Calculated properties

When cubic LaAgSn (space group No. 216) is calculated with HSE, the calculated band-gap energy is 0.00 eV. We ran evGW0@r²SCAN on tetragonal ordered Mg$_{0.5}$Cd$_{0.25}$Zn$_{0.25}$O (space group No. 115) (at 2 GPa) and found that its calculated band-gap energy is 3.49 eV. When orthorhombic MgGa$_2$SiN$_4$ (space group No. 25) is calculated with r²SCAN, the calculated band-gap energy is 2.00 eV. We ran HSE on trigonal barium silicide (space group No. 164) (at 6 GPa) and found that its calculated band-gap energy is 0.00 eV. Measurements on BaSi2 (phase not stated) at ambient pressure find a band gap of 1.3 eV (indirect, approximate). When triclinic ordered In$_{0.5}$Ga$_{0.5}$SbO$_4$ (space group No. 2) is calculated with DFT-LDA, the calculated band-gap energy is 0.66 eV. When monoclinic MnReIr$_{10}$ (space group No. 12) is calculated with HSE12, the calculated band-gap energy is 0.00 eV. When fluorite-type platinum dialuminide (space group No. 225) is calculated with TM, the calculated band-gap energy is 0.00 eV. Experiment gives PtAl2 (Fm-3m) a band gap of 0 eV (a metal, no gap). We ran HSE on triclinic ordered NaCd$_{0.5}$Zn$_{1.5}$Al$_{0.5}$Ga$_{0.5}$Se$_4$ (space group No. 1) and found that its calculated band-gap energy is 2.49 eV. When BAs (space group R-3m) is calculated with HSE, the calculated band-gap energy is 0.96 eV. In the lab, BAs (cubic, F-43m) shows a band gap of 1.81 eV. We ran HSE on monoclinic RbNaZnS$_2$ (space group No. 15) (applied [010]–[100] shear of +1.8%) and found that its calculated band-gap energy is 3.45 eV. We ran r²SCAN on triclinic MgCdZnS$_3$ (space group No. 1) (fixed MgCdZnSe$_3$ cell) and found that its calculated band-gap energy is 2.10 eV. We ran TPSS on Ba2Al3Ag (space group R-3m) and found that its calculated band-gap energy is 0.00 eV. When Ni4TeS3 (space group Pm) (on the lattice of Be4TeS3) is calculated with HSE, the calculated band-gap energy is 0.00 eV. When orthorhombic AgZn$_2$AlSe$_2$S$_2$ (space group No. 42) is calculated with MGGAC, the calculated band-gap energy is 2.56 eV. When Bi2OS2 (space group P4/nmm) (+3% biaxial strain in the (110) plane, other dimensions held) is calculated with rSCAN, the calculated band-gap energy is 1.11 eV. Measurements on Bi2OS2 (P4/nmm) find an optical gap of 0.99 eV (from a Tauc plot that assumes a direct transition, at an unstated temperature, by diffuse reflectance, on a powder). We ran HSE on monoclinic Na$_2$H$_2$ClF$_3$ (space group No. 6) (+3% biaxial strain parallel to (001)) and found that its calculated band-gap energy is 6.25 eV. When orthorhombic Li$_2$MgCdBiSb (space group No. 25) (applied [001]–[100] shear of +1.8%) is calculated with r²SCANh, the calculated band-gap energy is 1.20 eV. When tetragonal Zr$_2$TiNbGe$_2$ (space group No. 115) is calculated with vdW-DF2, the calculated band-gap energy is 0.00 eV. When cubic NbSn (space group No. 198) is calculated with DFT-LDA, the calculated band-gap energy is 0.00 eV. When CoPdPt2N (space group P4/mmm) is calculated with HSE, the calculated band-gap energy is 0.00 eV. We ran PBEsol+D3(BJ)-ATM+SOC on hexagonal BaMgOPo (space group No. 186) and found that its calculated band-gap energy is 1.12 eV. We ran N12-SX on monoclinic zinc metavanadate (space group No. 5) and found that its calculated band-gap energy is 4.06 eV. Experiment gives ZnV2O6 (C2/m) a band gap of 2.09 eV (powder, diffuse reflectance). When monoclinic ordered In$_{0.2}$Al$_{0.8}$As$_{0.4}$Sb$_{0.6}$ (space group No. 8) (+2% uniaxial deformation along [010]) is calculated with r²SCAN+rVV10, the calculated band-gap energy is 1.16 eV. When tetragonal NaAlS$_2$ (space group No. 119) is calculated with GGA-PBEsol, the calculated band-gap energy is 2.33 eV.